Q: What does HSE06 give for In2NaRbBr4 [P2/m] (remark: without LO-TO splitting)?
A: The highest Γ-point phonon frequency is 113 cm^-1.

Task: estimate the r2SCAN result for gamma-TeO2 (-2.4% uniaxial strain along [100]) (remark: without LO-TO splitting).
Answer: highest Γ-point phonon frequency 813 cm^-1
Measurements on unstrained TeO2 (alpha-TeO2 tetragonal, P41212) find a highest zone-centre phonon of 784 cm⁻¹ (single crystal, polarized Raman).

Task: estimate the HSE06 result for AlBaSr2 [P4mm] (on the lattice of Sr2CaAl) (remark: without LO-TO splitting).
Answer: highest Γ-point phonon frequency 195 cm^-1

Q: What does MACE-MPA-0 (machine-learned potential) give for Mg2Sb2O7 [C2/m] (remark: without LO-TO splitting)?
A: The highest Γ-point phonon frequency is 884 cm^-1.